At the DFT-PBEsol level, cubic zirconium rhodium antimonide (ZrRhSb) (F-43m, no. 216) (+1% biaxial strain parallel to (110)) shows a mean atomic volume of 20.6 Å3/atom.
According to DFT-PBEsol, triclinic Be2Al2Si2P3N3 (P1, no. 1) has a mean atomic volume of 12.6 Å3/atom.
At the DFT-HSE06 level, rhombohedral sodium gold aluminum fluoride (NaAu2AlF6) (R-3, no. 148) shows a mean atomic volume of 13.3 Å3/atom.
According to OFR2, Cs4Cd2SnSi (Amm2) has a mean atomic volume of 41.7 Å3/atom.
Measurements on HgTe (F-43m) find a volume of 33.70 Å³/atom (diffraction). According to r2SCAN+D3(BJ)+SOC, zinc-blende mercury(II) telluride has a mean atomic volume of 34.5 Å3/atom.
According to optB86b-vdW, Sr2Cu2InSi (P4mm) has a mean atomic volume of 23.7 Å3/atom.
According to DFT-PBEsol, monoclinic indium aluminum gallium nitride (InAl3Ga2N6) (Cm, no. 8) (-3% biaxial strain parallel to (001)) has a mean atomic volume of 11.0 Å3/atom.
At the PET-OMat-S (machine-learned potential) level, rhombohedral rubidium rhodium selenide (RbRhSe2) (R-3m, no. 166) shows a mean atomic volume of 24.6 Å3/atom.